Relaxed structures from a DFT study of interstitial Au in Dy2O3 (Ia-3)

They can include metastable forms and reference structures, such as a clean host or a free molecule. Learned potentials proposed many of the starting structures, and made any amorphous part.

A periodic cell (AuDy32O48, charge +1), relaxed in r2SCAN with forces of up to 0.19 eV/Å left:
81
Lattice="0 0 -10.5989 0 10.5989 0 10.5989 0 0" pbc="T T T"
Dy 7.941 2.279 -10.577
Dy 2.647 2.97 -10.586
Dy 0 5.294 -10.58
Dy 5.276 5.295 -10.595
Dy 7.955 7.615 -10.584
Dy 2.625 8.282 -10.565
Dy 5.283 10.59 -10.581
Dy 10.59 10.555 -10.549
O 6.759 3.901 -9.588
O 3.793 1.36 -9.539
O 1.476 6.663 -9.507
O 9.108 9.189 -9.498
O 9.557 1.47 -9.21
O 1.054 3.786 -9.238
O 6.311 6.802 -9.23
O 4.231 9.101 -9.219
O 6.669 1.034 -9.096
O 3.937 4.237 -9.099
O 9.195 6.321 -9.097
O 1.344 9.5 -9.046
Dy 5.288 2.624 -8.283
Dy 10.568 7.881 -8.191
Dy 7.502 5.293 -8.07
Dy 2.344 5.291 -7.969
Dy 2.973 10.578 -7.95
Dy 8.294 0.004 -7.943
Dy 0.03 2.603 -7.642
Dy 5.27 7.971 -7.6
O 9.233 4.216 -6.91
O 1.372 1.014 -6.789
O 3.926 6.356 -6.779
O 6.635 9.611 -6.793
O 4.267 1.468 -6.673
O 6.344 3.806 -6.668
O 9.549 9.129 -6.634
O 1.088 6.653 -6.54
O 1.65 3.795 -6.444
O 9.108 1.388 -6.341
O 6.718 6.74 -6.333
O 3.786 9.233 -6.326
Au 8.817 5.784 -5.663
Dy 0.001 0.025 -5.276
Dy 5.276 0.017 -5.281
Dy 2.704 2.217 -5.293
Dy 7.937 2.958 -5.278
Dy 5.276 5.3 -5.286
Dy 2.671 7.643 -5.259
Dy 7.87 8.481 -5.274
Dy 0.593 4.97 -5.033
O 3.711 3.949 -4.25
O 6.787 1.387 -4.245
O 1.48 9.242 -4.224
O 8.811 6.897 -3.995
O 1.058 1.523 -3.905
O 9.613 3.77 -3.89
O 4.263 6.799 -3.899
O 6.289 9.171 -3.881
O 3.932 1.036 -3.769
O 6.648 4.237 -3.773
O 9.21 9.641 -3.785
O 1.407 6.408 -3.664
Dy 5.283 2.647 -2.964
Dy 10.569 8.006 -2.945
Dy 7.585 0.028 -2.609
Dy 3.034 5.317 -2.563
Dy 8.247 5.257 -2.554
Dy 2.306 10.594 -2.612
Dy 5.304 7.96 -2.279
Dy 10.597 2.603 -2.239
O 1.372 4.244 -1.502
O 6.661 6.33 -1.46
O 3.912 9.545 -1.471
O 9.214 1.016 -1.441
O 6.322 1.507 -1.357
O 4.252 3.802 -1.357
O 9.554 6.784 -1.342
O 1.026 9.099 -1.347
O 1.488 1.343 -1.002
O 9.104 3.902 -0.994
O 3.808 6.685 -0.996
O 6.794 9.23 -1.019

A periodic cell (AuDy32O48, atomic moments summing to 0.9 μB), relaxed in r2SCAN with forces of up to 0.20 eV/Å left:
81
Lattice="0 0 -10.5989 0 10.5989 0 10.5989 0 0" pbc="T T T"
Dy 0.006 0.013 -10.581
Dy 7.988 2.362 -10.572
Dy 2.614 3.031 -10.556
Dy 0.028 5.28 -10.569
Dy 5.314 5.299 -10.556
Dy 2.602 8.264 -10.59
Au 5.937 8.851 -9.802
O 9.165 9.199 -9.575
O 3.714 1.405 -9.463
O 6.814 3.951 -9.511
O 1.48 6.665 -9.532
O 6.604 1.174 -9.155
O 9.528 1.484 -9.209
O 1.028 3.802 -9.187
O 3.916 4.272 -9.067
O 9.251 6.324 -9.078
O 6.322 6.676 -9.094
O 1.326 9.598 -9.077
O 3.89 8.822 -8.935
Dy 0.01 7.97 -8.263
Dy 5.282 2.694 -8.215
Dy 8.185 10.544 -8.023
Dy 2.299 5.313 -7.905
Dy 7.617 5.296 -7.897
Dy 2.96 10.573 -7.869
Dy 10.578 2.626 -7.588
Dy 5.247 7.906 -7.365
O 1.359 1.048 -6.764
O 9.244 4.243 -6.766
O 3.885 6.281 -6.673
O 9.513 9.108 -6.689
O 6.65 9.577 -6.705
O 4.235 1.508 -6.624
O 6.349 3.813 -6.626
O 1.04 6.805 -6.632
O 9.059 1.35 -6.366
O 1.49 3.922 -6.32
O 6.797 6.656 -6.245
O 3.785 9.238 -6.197
Dy 2.632 2.319 -5.27
Dy 7.964 2.983 -5.295
Dy 0.004 5.296 -5.279
Dy 7.947 8.31 -5.269
Dy 10.571 10.596 -5.327
Dy 5.294 0.023 -5.239
Dy 5.306 5.297 -5.229
Dy 2.633 7.592 -5.223
O 6.784 1.41 -4.264
O 3.79 3.944 -4.217
O 9.114 6.677 -4.239
O 1.468 9.227 -4.249
O 1.026 1.489 -3.921
O 9.564 3.798 -3.911
O 4.279 6.81 -3.862
O 6.338 9.125 -3.915
O 6.694 4.269 -3.783
O 1.38 6.333 -3.758
O 9.241 9.567 -3.822
O 3.919 1.075 -3.738
Dy 5.307 2.703 -3.019
Dy 0.001 7.96 -2.996
Dy 2.277 0.004 -2.653
Dy 7.69 0.056 -2.692
Dy 3.007 5.315 -2.603
Dy 8.313 5.292 -2.645
Dy 0.023 2.66 -2.298
Dy 5.349 7.985 -2.251
O 9.267 1.087 -1.491
O 1.392 4.263 -1.462
O 6.45 1.628 -1.442
O 6.708 6.326 -1.45
O 9.646 6.751 -1.391
O 1.019 9.122 -1.375
O 3.928 9.608 -1.449
O 4.268 3.762 -1.324
O 7.028 9.195 -1.245
O 1.533 1.387 -1.033
O 9.131 3.948 -1.032
O 3.818 6.676 -1.013
Dy 5.116 0.484 -0.223
Dy 8.115 7.529 -0.025

A periodic cell (AuDy32O48, atomic moments summing to 0.9 μB), relaxed in r2SCAN:
81
Lattice="0 0 -10.5989 0 10.5989 0 10.5989 0 0" pbc="T T T"
Dy 2.651 8.318 -10.559
Dy 5.365 10.59 -10.585
O 4.261 1.816 -10.171
Au 2.34 0.807 -9.836
O 6.781 3.948 -9.572
O 1.471 6.68 -9.579
O 9.072 9.223 -9.548
O 9.52 1.494 -9.262
O 1.015 3.897 -9.262
O 6.357 6.829 -9.232
O 6.692 1.056 -9.073
O 3.922 4.371 -9.133
O 9.186 6.334 -9.139
O 4.242 9.155 -9.122
O 1.336 9.387 -8.943
Dy 5.274 2.66 -8.355
Dy 10.527 7.895 -8.253
Dy 2.294 5.333 -7.966
Dy 7.607 5.285 -7.969
Dy 8.299 0.017 -7.939
Dy 0.06 2.615 -7.683
Dy 5.346 7.94 -7.582
Dy 2.861 10.317 -7.517
O 9.252 4.247 -6.855
O 4.201 1.399 -6.767
O 3.931 6.345 -6.795
O 6.705 9.556 -6.79
O 1.333 1.011 -6.684
O 6.332 3.796 -6.702
O 1.047 6.797 -6.673
O 9.549 9.11 -6.643
O 9.108 1.394 -6.367
O 1.508 3.918 -6.383
O 6.828 6.66 -6.348
O 3.96 9.106 -6.123
Dy 5.384 0.037 -5.294
Dy 2.655 2.328 -5.308
Dy 7.962 3.013 -5.346
Dy 0 5.283 -5.331
Dy 5.311 5.289 -5.324
Dy 2.657 7.549 -5.262
Dy 7.961 8.288 -5.288
Dy 10.538 0.04 -5.239
O 6.837 1.406 -4.272
O 3.811 3.945 -4.292
O 9.131 6.677 -4.276
O 1.51 9.246 -4.297
O 1.044 1.537 -3.955
O 9.541 3.83 -3.973
O 4.291 6.797 -3.926
O 6.369 9.134 -3.927
O 3.959 1.074 -3.835
O 6.681 4.268 -3.831
O 1.371 6.352 -3.833
O 9.232 9.537 -3.768
Dy 5.321 2.675 -2.982
Dy 0.021 7.955 -3
Dy 2.339 0.033 -2.684
Dy 7.619 0.027 -2.66
Dy 8.284 5.325 -2.684
Dy 3.028 5.368 -2.697
Dy 10.591 2.71 -2.351
Dy 5.303 7.991 -2.322
O 1.343 4.389 -1.576
O 9.24 1.082 -1.529
O 4.323 3.98 -1.481
O 6.678 6.387 -1.526
O 3.944 9.577 -1.485
O 6.418 1.503 -1.416
O 9.54 6.842 -1.4
O 1.061 9.141 -1.37
O 1.514 1.529 -1.255
O 9.082 3.961 -1.078
O 6.83 9.246 -1.071
O 3.803 6.734 -1.038
Dy 2.679 3.305 -0.126
Dy 10.451 10.561 -0.057
Dy 7.936 2.346 -0.016
Dy 5.328 5.366 -0.02
Dy 10.566 5.35 -0.025
Dy 7.942 7.619 -0.024

A periodic cell (AuDy32O48, charge -1), relaxed in r2SCAN:
81
Lattice="0 0 -10.5989 0 10.5989 0 10.5989 0 0" pbc="T T T"
Dy 7.979 2.36 -10.566
Dy 2.645 3.078 -10.555
Dy 2.65 8.307 -10.546
O 6.778 3.978 -9.568
O 9.045 9.255 -9.571
O 3.796 1.472 -9.516
O 1.478 6.685 -9.541
O 6.367 6.874 -9.261
O 4.279 9.189 -9.266
O 9.542 1.497 -9.219
O 1.025 3.863 -9.218
O 9.215 6.381 -9.156
O 6.638 1.103 -9.11
O 3.929 4.322 -9.072
O 1.342 9.571 -9.093
Dy 5.294 2.692 -8.268
Dy 10.57 7.969 -8.293
Dy 8.223 0.022 -7.978
Dy 2.96 0.063 -7.987
Dy 7.622 5.35 -7.995
Dy 2.301 5.38 -7.929
Dy 5.295 8.019 -7.673
Dy 10.577 2.677 -7.647
O 1.335 1.108 -6.831
O 9.238 4.296 -6.825
O 3.941 6.419 -6.834
O 6.615 9.595 -6.762
O 6.386 3.829 -6.718
O 1.024 6.83 -6.688
O 9.489 9.138 -6.731
O 4.205 1.52 -6.56
O 3.771 9.248 -6.564
O 9.046 1.405 -6.4
O 1.496 3.962 -6.355
O 6.813 6.721 -6.425
Dy 10.531 0.021 -5.357
Dy 7.977 3.032 -5.359
Dy 5.313 5.345 -5.388
Dy 2.584 2.4 -5.345
Dy 0.032 5.354 -5.316
Dy 7.95 8.305 -5.34
Dy 2.776 7.749 -5.233
Dy 5.205 10.461 -5.236
O 1.215 9.104 -4.442
O 3.904 3.95 -4.348
O 9.109 6.686 -4.295
O 6.698 1.448 -4.233
O 1.004 1.415 -3.97
O 9.597 3.805 -3.952
O 6.814 4.438 -3.952
O 4.323 6.678 -3.943
O 6.502 9.115 -3.938
O 3.833 9.342 -3.933
O 1.393 6.351 -3.802
O 9.207 9.6 -3.818
Dy 10.519 7.919 -3.051
Dy 5.667 2.953 -2.9
Dy 2.219 10.174 -2.776
Dy 7.61 0.042 -2.671
Dy 3.034 5.312 -2.69
Dy 8.334 5.358 -2.653
Au 3.322 1.892 -2.566
Dy 5.136 8.133 -2.455
Dy 0.032 2.628 -2.307
O 9.234 1.062 -1.503
O 1.391 4.287 -1.497
O 6.671 6.355 -1.532
O 6.455 1.612 -1.363
O 9.525 6.819 -1.385
O 0.975 9.009 -1.363
O 4.351 3.959 -1.346
O 3.811 9.581 -1.324
O 9.12 3.944 -1.063
O 3.76 6.732 -1.079
O 6.717 9.312 -1.09
O 1.395 1.437 -0.887
Dy 5.22 0.117 -0.073
Dy 7.894 7.676 -0.071
Dy 10.576 0.009 -0.009
Dy 0.005 5.346 -0.024
Dy 5.291 5.43 -0.004

A periodic cell (AuDy32O48, charge -1), relaxed in r2SCAN with forces of up to 0.16 eV/Å left:
81
Lattice="0 0 -10.5989 0 10.5989 0 10.5989 0 0" pbc="T T T"
Dy 10.589 0.002 -10.576
Dy 2.692 2.964 -10.568
Dy 8.023 7.596 -10.574
Dy 2.709 8.317 -10.583
Dy 5.259 10.487 -10.564
O 3.794 1.332 -9.516
O 9.126 9.249 -9.522
O 6.823 3.805 -9.357
O 6.419 6.721 -9.251
O 1.702 6.806 -9.342
O 9.551 1.464 -9.216
O 1.182 3.915 -9.222
O 4.241 9.059 -9.18
O 6.612 0.944 -9.08
O 4.005 4.219 -9.104
O 1.389 9.616 -9.106
O 9.358 6.475 -9.011
Dy 5.3 2.631 -8.236
Dy 0.066 8.005 -8.191
Dy 8.319 0.014 -7.931
Dy 2.412 5.287 -7.881
Dy 7.684 5.301 -7.932
Dy 2.994 10.597 -7.903
Dy 0.015 2.703 -7.681
Dy 5.353 7.928 -7.63
O 1.383 1.077 -6.781
O 9.286 4.262 -6.75
O 3.97 6.396 -6.788
O 6.696 9.548 -6.784
O 6.374 3.791 -6.665
O 4.258 1.49 -6.627
O 1.078 6.798 -6.587
O 9.583 9.151 -6.632
O 9.149 1.403 -6.357
O 6.837 6.68 -6.367
O 1.536 3.928 -6.307
O 3.844 9.228 -6.325
Dy 5.319 5.3 -5.353
Dy 5.312 0.018 -5.262
Dy 0.009 0.055 -5.284
Dy 7.985 3.006 -5.306
Dy 2.69 7.632 -5.272
Dy 7.969 8.29 -5.301
Dy 2.695 2.311 -5.247
Dy 0.037 5.296 -5.245
O 3.876 3.927 -4.268
O 9.12 6.679 -4.269
O 1.523 9.265 -4.254
O 6.851 1.383 -4.248
O 6.732 4.365 -4.011
O 1.048 1.532 -3.873
O 4.285 6.792 -3.932
O 6.358 9.084 -3.924
O 3.934 1.016 -3.795
O 9.555 3.805 -3.819
O 1.405 6.36 -3.764
O 9.245 9.565 -3.807
Dy 0.013 7.965 -3.015
Dy 5.482 2.759 -2.891
Dy 3.048 5.281 -2.68
Dy 8.168 5.281 -2.663
Dy 7.585 10.536 -2.66
Dy 2.343 0.012 -2.634
Dy 0.033 2.629 -2.271
Dy 5.293 7.943 -2.296
O 9.175 1.084 -1.502
O 6.875 3.739 -1.454
O 1.394 4.254 -1.536
O 6.707 6.488 -1.538
O 3.915 9.523 -1.48
O 6.154 1.193 -1.446
O 4.139 3.756 -1.395
O 9.655 6.842 -1.365
O 1.059 9.082 -1.355
O 1.491 1.365 -1.027
O 3.796 6.629 -1.048
O 6.827 9.194 -0.993
Dy 5.528 5.077 -0.158
Dy 7.667 2.071 -0.087
Au 8.897 4.353 -0.056
Dy 0.501 5.62 -0.08

A periodic cell (AuDy32O48, charge -2, atomic moments summing to 0.6 μB), relaxed in r2SCAN with forces of up to 0.11 eV/Å left:
81
Lattice="0 0 -10.5989 0 10.5989 0 10.5989 0 0" pbc="T T T"
Dy 5.251 0.064 -10.579
Dy 5.404 5.387 -10.596
Dy 0.128 0.322 -10.213
O 3.806 1.446 -9.515
O 6.827 4.008 -9.502
O 9.125 9.393 -9.472
O 1.56 6.731 -9.373
O 1.091 3.865 -9.259
O 9.428 1.689 -9.153
O 9.287 6.455 -9.158
O 6.447 6.898 -9.239
O 4.296 9.142 -9.224
O 6.635 1.113 -9.093
O 3.979 4.322 -9.087
O 1.423 9.574 -9.13
Dy 5.307 2.717 -8.252
Dy 0.013 8.002 -8.265
Dy 3.038 0.038 -7.955
Dy 7.664 5.398 -7.973
Dy 8.218 0.078 -7.896
Dy 2.357 5.349 -7.923
Dy 0.001 2.756 -7.619
Dy 5.338 8 -7.632
O 1.358 1.095 -6.9
O 9.215 4.298 -6.829
O 3.98 6.401 -6.791
O 6.654 9.595 -6.751
O 4.246 1.534 -6.651
O 6.369 3.868 -6.67
O 1.042 6.862 -6.664
O 9.541 9.155 -6.682
O 1.491 3.96 -6.391
O 6.834 6.724 -6.352
O 3.809 9.255 -6.432
O 9.11 1.443 -6.35
Dy 0.005 5.313 -5.388
Dy 0.007 0.029 -5.337
Dy 2.663 2.411 -5.315
Dy 7.932 3.016 -5.299
Dy 5.316 5.352 -5.28
Dy 2.748 7.661 -5.271
Dy 7.974 8.363 -5.272
Dy 5.201 10.56 -5.204
O 6.712 1.453 -4.255
O 3.817 3.993 -4.295
O 9.145 6.677 -4.286
O 1.404 9.167 -4.295
O 1.528 6.141 -4.064
O 1.077 1.535 -3.987
O 9.56 3.819 -3.955
O 9.07 9.851 -3.988
O 4.325 6.782 -3.878
O 6.407 9.157 -3.897
O 3.897 1.211 -3.789
O 6.678 4.298 -3.812
Dy 5.256 2.774 -2.999
Dy 0.2 7.557 -3.022
Dy 2.407 10.595 -2.805
Dy 7.529 0.13 -2.653
Dy 8.272 5.326 -2.641
Dy 2.966 5.483 -2.508
Dy 0.024 2.682 -2.331
Dy 5.26 8.075 -2.32
Au 10.326 9.879 -1.959
O 9.117 1.282 -1.477
O 1.424 4.162 -1.534
O 6.705 6.428 -1.524
O 1.515 6.911 -1.463
O 6.263 1.602 -1.355
O 4.289 3.935 -1.354
O 9.431 6.801 -1.435
O 3.794 9.629 -1.387
O 9.155 4.025 -1.051
O 1.557 1.394 -0.986
O 6.742 9.34 -1.038
O 4.048 6.788 -0.908
Dy 0.191 5.521 -0.164
Dy 8.017 7.758 -0.057
Dy 7.917 2.434 -0.008
Dy 2.696 3.058 -0.009
Dy 2.633 8.199 -0.035

A periodic cell (AuDy32O48, charge -2, atomic moments summing to 0.6 μB), relaxed in r2SCAN with forces of up to 0.35 eV/Å left:
81
Lattice="0 0 -10.5989 0 10.5989 0 10.5989 0 0" pbc="T T T"
Dy 7.948 2.353 -10.595
Dy 5.179 10.597 -10.556
O 3.76 1.387 -9.538
O 6.81 3.943 -9.536
O 1.524 6.654 -9.51
O 9.05 9.182 -9.414
O 9.514 1.477 -9.292
O 1.109 3.802 -9.291
O 9.255 6.307 -9.18
O 6.339 6.782 -9.223
O 4.217 9.07 -9.228
O 6.635 1.046 -9.089
O 3.947 4.237 -9.131
O 1.329 9.523 -9.101
Dy 5.308 2.663 -8.29
Dy 10.588 7.894 -8.335
Dy 8.27 0.006 -7.972
Dy 2.348 5.293 -7.983
Dy 7.634 5.333 -7.994
Dy 3.018 10.569 -8.018
Dy 10.595 2.7 -7.733
Dy 5.324 7.942 -7.638
O 1.516 1.235 -7.018
O 9.225 4.249 -6.85
O 3.982 6.319 -6.82
O 6.68 9.543 -6.775
O 4.324 1.463 -6.685
O 6.373 3.795 -6.678
O 1.062 6.803 -6.708
O 9.576 9.051 -6.679
O 9.228 1.36 -6.477
O 1.497 3.972 -6.396
O 3.801 9.218 -6.367
O 6.847 6.698 -6.335
Dy 0.337 10.522 -5.775
Dy 2.717 2.394 -5.365
Dy 7.999 2.884 -5.321
Dy 5.348 5.294 -5.293
Dy 10.588 5.32 -5.35
Dy 2.667 7.553 -5.319
Dy 7.975 8.292 -5.301
Dy 5.316 10.591 -5.282
O 3.835 3.962 -4.27
O 1.576 9.207 -4.344
O 6.761 1.363 -4.242
O 9.13 6.723 -4.242
O 1.18 1.546 -4.087
O 9.553 3.804 -4.002
O 6.693 4.208 -3.852
O 1.41 6.245 -3.934
O 4.27 6.783 -3.935
O 6.407 9.077 -3.87
O 3.96 1.065 -3.831
Au 9.666 10.354 -3.58
Dy 5.299 2.659 -3.013
Dy 2.303 0.014 -2.724
Dy 8.298 5.252 -2.685
Dy 0.121 7.782 -2.736
Dy 2.944 5.346 -2.602
Dy 10.581 2.606 -2.403
Dy 7.383 10.512 -2.352
Dy 5.258 7.915 -2.281
O 1.389 4.127 -1.578
O 6.679 6.314 -1.551
O 9.094 1.208 -1.501
O 9.061 9.121 -1.54
O 3.903 9.582 -1.542
O 4.251 3.807 -1.386
O 9.537 6.551 -1.416
O 1.182 9.158 -1.402
O 6.238 1.508 -1.302
O 1.419 1.335 -1.12
O 9.12 3.899 -1.087
O 3.884 6.661 -1.007
O 6.5 9.14 -0.855
Dy 8.052 7.684 -0.166
Dy 10.369 10.424 -0.209
Dy 2.628 2.936 -0.064
Dy 0.098 5.297 -0.106
Dy 2.6 8.235 -0.059
Dy 5.34 5.305 -0.003

A periodic cell (AuDy32O48, charge -3), relaxed in r2SCAN with forces of up to 0.22 eV/Å left:
81
Lattice="0 0 -10.5989 0 10.5989 0 10.5989 0 0" pbc="T T T"
Dy 10.566 0.022 -10.532
Dy 2.599 3.017 -10.439
O 4.016 1.387 -9.747
O 6.828 3.921 -9.594
O 1.398 6.725 -9.554
O 9.066 9.234 -9.559
O 6.815 0.854 -9.353
O 3.742 4.662 -9.314
O 6.311 6.813 -9.254
O 4.192 9.065 -9.257
O 9.551 1.5 -9.173
O 0.749 3.972 -9.214
O 9.171 6.414 -9.112
O 1.328 9.537 -9.098
Dy 5.689 2.471 -8.287
Dy 10.512 7.984 -8.277
Dy 7.581 5.343 -7.954
Dy 2.901 10.547 -8.004
Dy 2.17 5.279 -7.927
Dy 8.192 0.085 -7.799
Dy 0.112 2.58 -7.572
Au 3.158 2.588 -7.553
Dy 5.211 7.896 -7.619
O 6.317 3.978 -6.773
O 9.155 4.253 -6.827
O 3.798 6.36 -6.772
O 6.637 9.343 -6.842
O 6.668 1.373 -6.748
O 1.365 0.801 -6.585
O 0.945 6.836 -6.641
O 9.469 9.081 -6.62
O 3.782 9.28 -6.366
O 6.695 6.634 -6.315
O 9.273 1.389 -6.243
O 1.281 3.952 -6.095
Dy 7.801 2.868 -5.454
Dy 5.428 0.115 -5.437
Dy 5.156 5.201 -5.377
Dy 10.431 5.3 -5.299
Dy 2.589 7.629 -5.288
Dy 7.856 8.237 -5.295
Dy 10.551 10.537 -5.219
Dy 2.47 2.338 -5.033
O 8.994 6.663 -4.204
O 1.478 9.187 -4.155
O 6.788 1.378 -4.094
O 3.697 3.919 -4.141
O 4.185 6.778 -3.96
O 6.291 9.148 -3.986
O 9.482 3.779 -3.907
O 6.57 4.23 -3.865
O 3.885 1.041 -3.798
O 0.916 1.404 -3.777
O 1.301 6.342 -3.786
O 9.158 9.469 -3.746
Dy 5.257 2.629 -2.955
Dy 10.541 7.921 -2.954
Dy 8.186 5.255 -2.691
Dy 2.927 5.309 -2.612
Dy 2.273 10.579 -2.585
Dy 7.59 10.582 -2.641
Dy 5.255 7.939 -2.389
Dy 10.543 2.676 -2.268
O 6.615 6.363 -1.559
O 9.219 1.03 -1.478
O 1.323 4.27 -1.471
O 3.89 9.5 -1.529
O 6.343 1.494 -1.38
O 4.22 3.792 -1.357
O 9.446 6.813 -1.391
O 1 9.088 -1.331
O 9.044 3.944 -1.071
O 3.78 6.696 -1.094
O 6.767 9.176 -1.135
O 1.471 1.386 -0.986
Dy 5.303 10.546 -0.056
Dy 7.981 2.269 -0.038
Dy 5.268 5.286 -0.041
Dy 10.529 5.355 -0.016
Dy 7.899 7.642 -0.01
Dy 2.617 8.242 -0.004

A periodic cell (AuDy32O48, charge -3, atomic moments summing to 1.3 μB), relaxed in r2SCAN with forces of up to 0.26 eV/Å left:
81
Lattice="0 0 -10.5989 0 10.5989 0 10.5989 0 0" pbc="T T T"
Dy 10.524 5.328 -10.597
Dy 2.616 8.251 -10.597
Dy 10.589 0.044 -10.506
Dy 2.61 3.014 -10.436
O 3.998 1.381 -9.68
O 6.813 3.911 -9.597
O 1.369 6.74 -9.58
O 9.074 9.233 -9.565
O 6.813 0.82 -9.365
O 3.66 4.729 -9.409
O 6.314 6.811 -9.263
O 4.189 9.094 -9.262
O 9.516 1.513 -9.174
O 0.841 3.939 -9.191
O 9.174 6.399 -9.112
O 1.342 9.542 -9.076
Dy 5.729 2.442 -8.286
Dy 10.511 7.992 -8.287
Dy 2.91 0.063 -8.015
Dy 7.578 5.34 -7.952
Dy 2.175 5.361 -7.929
Dy 8.188 0.073 -7.801
Dy 0.096 2.571 -7.567
Dy 5.209 7.924 -7.636
Au 3.345 2.882 -7.362
O 6.369 3.951 -6.769
O 9.171 4.24 -6.839
O 3.79 6.43 -6.801
O 6.645 9.336 -6.834
O 6.671 1.353 -6.73
O 1.384 0.846 -6.571
O 0.935 6.847 -6.632
O 9.463 9.071 -6.625
O 3.767 9.306 -6.377
O 9.279 1.371 -6.253
O 6.675 6.622 -6.334
O 1.257 3.902 -6.117
Dy 5.085 5.14 -5.452
Dy 5.424 0.09 -5.433
Dy 7.811 2.859 -5.444
Dy 10.448 5.287 -5.292
Dy 2.598 7.65 -5.292
Dy 7.847 8.21 -5.301
Dy 10.549 10.513 -5.231
Dy 2.441 2.301 -5
O 8.997 6.646 -4.207
O 1.468 9.185 -4.155
O 6.791 1.365 -4.09
O 3.683 3.898 -4.11
O 4.176 6.76 -3.979
O 6.294 9.137 -3.991
O 9.489 3.772 -3.904
O 6.561 4.214 -3.885
O 3.881 1.031 -3.808
O 0.884 1.382 -3.771
O 1.298 6.335 -3.785
O 9.162 9.459 -3.755
Dy 5.257 2.627 -2.959
Dy 10.54 7.91 -2.947
Dy 8.176 5.239 -2.704
Dy 2.925 5.305 -2.61
Dy 2.263 10.564 -2.58
Dy 7.596 10.571 -2.641
Dy 5.25 7.925 -2.403
Dy 10.537 2.667 -2.257
O 6.618 6.362 -1.569
O 9.218 1.02 -1.467
O 1.322 4.256 -1.457
O 3.888 9.5 -1.539
O 6.333 1.483 -1.383
O 4.225 3.773 -1.352
O 9.458 6.785 -1.385
O 0.994 9.094 -1.325
O 9.037 3.935 -1.066
O 3.781 6.708 -1.109
O 6.758 9.169 -1.136
O 1.48 1.386 -1.005
Dy 5.291 10.545 -0.066
Dy 7.964 2.259 -0.045
Dy 5.265 5.291 -0.049
Dy 7.903 7.637 -0.016

A periodic cell (AuDy32O48, charge -1), relaxed in r2SCAN:
81
Lattice="0 0 -10.5989 0 10.5989 0 10.5989 0 0" pbc="T T T"
Dy 5.252 0.055 -10.586
Dy 5.405 5.369 -10.582
Dy 0.127 0.317 -10.21
O 3.795 1.43 -9.526
O 6.831 4.002 -9.494
O 9.144 9.392 -9.468
O 1.566 6.732 -9.379
O 1.091 3.854 -9.259
O 9.43 1.685 -9.151
O 9.289 6.457 -9.15
O 6.441 6.898 -9.23
O 4.288 9.141 -9.221
O 6.634 1.098 -9.103
O 3.977 4.311 -9.097
O 1.432 9.577 -9.134
Dy 5.314 2.721 -8.268
Dy 0.017 8.002 -8.272
Dy 7.66 5.4 -7.969
Dy 3.041 0.029 -7.947
Dy 8.242 0.084 -7.903
Dy 2.349 5.326 -7.94
Dy 0.002 2.749 -7.612
Dy 5.333 7.996 -7.625
O 1.365 1.08 -6.879
O 9.212 4.292 -6.833
O 3.967 6.394 -6.804
O 6.67 9.609 -6.771
O 4.259 1.55 -6.67
O 6.352 3.882 -6.666
O 1.038 6.847 -6.674
O 9.554 9.147 -6.664
O 1.492 3.951 -6.385
O 9.123 1.436 -6.33
O 6.82 6.731 -6.343
O 3.826 9.272 -6.35
Dy 10.591 5.304 -5.385
Dy 0.014 0.025 -5.317
Dy 5.291 0.049 -5.299
Dy 2.658 2.397 -5.316
Dy 7.937 3.039 -5.306
Dy 5.305 5.363 -5.275
Dy 2.688 7.614 -5.334
Dy 7.962 8.36 -5.271
O 6.725 1.473 -4.276
O 3.814 3.984 -4.287
O 9.142 6.687 -4.287
O 1.536 9.199 -4.236
O 1.516 6.139 -4.072
O 1.07 1.556 -3.97
O 9.548 3.831 -3.953
O 9.056 9.824 -3.978
O 4.281 6.872 -3.892
O 6.312 9.189 -3.916
O 3.915 1.114 -3.815
O 6.664 4.309 -3.805
Dy 5.25 2.769 -3.005
Dy 0.21 7.562 -3.014
Dy 2.347 0.1 -2.71
Dy 7.501 0.134 -2.654
Dy 8.278 5.328 -2.642
Dy 2.956 5.487 -2.511
Dy 10.595 2.71 -2.323
Dy 5.332 8.009 -2.275
Au 10.287 9.88 -1.955
O 9.099 1.282 -1.487
O 1.424 4.165 -1.532
O 6.718 6.421 -1.503
O 1.518 6.907 -1.465
O 3.82 9.582 -1.495
O 6.248 1.595 -1.36
O 4.29 3.93 -1.36
O 9.437 6.807 -1.435
O 1.557 1.398 -1.001
O 9.147 4.029 -1.048
O 6.759 9.329 -1.035
O 4.057 6.773 -0.904
Dy 0.191 5.52 -0.163
Dy 7.913 2.43 -0.009
Dy 2.7 3.065 -0.008
Dy 8.035 7.751 -0.034
Dy 2.638 8.186 -0.047
